According to PBEsol, V2Cr3 (space group I4/mmm) has a volume of 11.8 Å³/atom. At the HSE06+D3 level, F (space group R-3m) shows a volume of 16.0 Å³/atom. Experiment gives YZn5 (P6/mmm) a volume of 17.00 Å³/atom (diffraction). According to optPBE-vdW, YZn5 (space group F-43m) has a volume of 18.0 Å³/atom. According to PET-OMat-S+D3(BJ) (machine-learned potential), InGa3TeSeS2 (space group Cm) has a volume of 25.9 Å³/atom. As measured, unstrained PdSe2 (Pbca) has a volume of 21.20 Å³/atom (diffraction). At the rev-vdW-DF2 level, PdSe2 (space group Pbca) (-1% uniaxial strain along [100]) shows a volume of 20.5 Å³/atom. According to SG4, Zn2Pb2BiAsSb2 (space group P1) has a volume of 31.2 Å³/atom. At the PET-MAD-S 1.6 (machine-learned potential) level, Cs2RbAsF6 (space group Fm-3m) (+1.6% uniaxial strain along [110]) shows a volume of 21.0 Å³/atom. According to MACE-MPA-0 (machine-learned potential), K2NaSb (space group F-43m) has a volume of 32.8 Å³/atom. According to SCAN+rVV10, Rb2Li2CaZnSe4 (space group C222) has a volume of 27.0 Å³/atom. In experiments on GeS (Pnma), the volume is 20.54 Å³/atom (diffraction). At the vdW-DF3-opt2 level, GeS (space group P21/m) shows a volume of 23.9 Å³/atom. According to r2SCAN+SOC, Na2InScSeS3 (space group Pm) has a volume of 21.3 Å³/atom. According to PBEsol, Hf3RuN4 (space group Cmmm) has a volume of 11.2 Å³/atom. At the r2SCAN level, LaNaS2 (space group R3m) shows a volume of 26.4 Å³/atom. According to HSE06, CuSnBi (space group P63mc) (at 4 GPa) (remark: doubtful: it relaxed to a cell whose proportions differ from the given one's by over 8%) has a volume of 23.3 Å³/atom. According to SevenNet-l3i5 (machine-learned potential), ZnPtH6 (space group R-3) has a volume of 10.1 Å³/atom. According to r2SCAN+D3(BJ)+SOC, Ti3Mo3Al2 (space group Pmm2) has a volume of 15.4 Å³/atom. According to r2SCAN, MgSc3Ru2 (space group P4/mmm) has a volume of 18.9 Å³/atom. According to r2SCAN, TiGaB (space group P-6m2) has a volume of 12.2 Å³/atom. At the r2SCAN level, Pd3PtS4 (space group Fmmm) shows a volume of 18.8 Å³/atom. At the r2SCAN level, Rb2AgBr3Cl (space group Amm2) shows a volume of 36.7 Å³/atom. At the HISS+SOC level, ZnCdHg3STe4 (space group Cm) shows a volume of 31.1 Å³/atom. According to r2SCAN+rVV10, Zr3NiO (space group Cmcm) has a volume of 15.9 Å³/atom. As measured, SrZrO3 (Pnma) has a volume of 13.79 Å³/atom (diffraction). At the PBEsol level, SrZrO3 (space group P63/mmc) shows a volume of 14.6 Å³/atom. At the r2SCAN+rVV10 level, Ti3MoCuNi (space group I4/mmm) (+1% biaxial strain in the (110) plane) shows a volume of 14.5 Å³/atom. At the r2SCAN level, K2TlInCl8 (space group I-4) (at 1 GPa) shows a volume of 28.8 Å³/atom. According to LDA, Ru3Pt2Ni (space group P4/mmm) (+1.5% biaxial strain in the (100) plane) has a volume of 13.4 Å³/atom. According to PBEsol, MgNaAgSnS4 (space group I-4) (+1.6% uniaxial strain along [001]) has a volume of 24.5 Å³/atom. At the optB88-vdW level, NiFe2ZnN (space group P4/mmm) shows a volume of 10.8 Å³/atom. According to MACE-MPA-0 (machine-learned potential), NaKTl2Br4 (space group Cmmm) has a volume of 36.3 Å³/atom. At the rVV10 level, SnZr2S3Se3 (space group P3m1) shows a volume of 24.9 Å³/atom. According to rSCAN, TiNH (space group F-43m) has a volume of 8.4 Å³/atom. At the HSE06 level, ZrNbSb (space group I4/mmm) (-2% biaxial strain in the (100) plane) shows a volume of 20.7 Å³/atom.